Calculated properties

zincblende boron phosphide (F-43m, #216), at a pressure of 10 GPa by DFT (PBEsol) -> Poisson's ratio (Hill average) 0.168, longitudinal speed of sound in a polycrystal 11.78 km/s, transverse speed of sound in a polycrystal 7.440 km/s, elastic Debye temperature 1098 K [measured: BP (F-43m) at ambient pressure: Poisson's ratio 0.15 (polycrystal, derived from nanoindentation modulus and X-ray bulk modulus); BP (sphalerite, F-43m) at ambient pressure: Debye temperature 980 K (approximate, low-temperature form)]
AlN (F-43m) by DFT-LDA -> Poisson's ratio (Hill average) 0.255, Vickers hardness (empirical estimate) 18.69 GPa, longitudinal speed of sound in a polycrystal 10.66 km/s, transverse speed of sound in a polycrystal 6.114 km/s, elastic Debye temperature 930.0 K [measured: AlN (P63mc): longitudinal speed of sound 10.4 km/s, transverse speed of sound 6.27 km/s (ceramic, hot pressed, 1% porosity), Debye temperature 1150 K (298 K); AlN (hexagonal, P63mc): Poisson's ratio 0.25 (ceramic), Vickers hardness 1225 kgf/mm²]
alpha-Sn (Fd-3m) by DFT (PBEsol) -> Poisson's ratio (Hill average) 0.280, Vickers hardness (empirical estimate) 3.263 GPa, longitudinal speed of sound in a polycrystal 3.543 km/s, transverse speed of sound in a polycrystal 1.959 km/s, elastic Debye temperature 198.6 K [measured: Debye temperature 210 K (gray); Sn (I41/amd): Poisson's ratio 0.36, Vickers hardness 0.05 GPa, transverse speed of sound 1.67 km/s (298 K); Sn (white, I41/amd): longitudinal speed of sound 3.3 km/s (298 K)]
zinc-blende GaN (F-43m) by DFT (PBEsol) -> Poisson's ratio (Hill average) 0.264, Vickers hardness (empirical estimate) 15.88 GPa, longitudinal speed of sound in a polycrystal 7.330 km/s, transverse speed of sound in a polycrystal 4.151 km/s, elastic Debye temperature 610.8 K [measured: Knoop hardness 1830 kgf/mm² (zincblende); GaN (P63mc): Poisson's ratio 0.18 (single crystal, 298 K), longitudinal speed of sound 7.8 km/s (from the single-crystal elastic constants), transverse speed of sound 4.444 km/s (single crystal, average of measured single-crystal elastic constants); GaN (wurtzite, P63mc): Debye temperature 636 K (0 K, from elastic constants, derived from measured elastic constants)]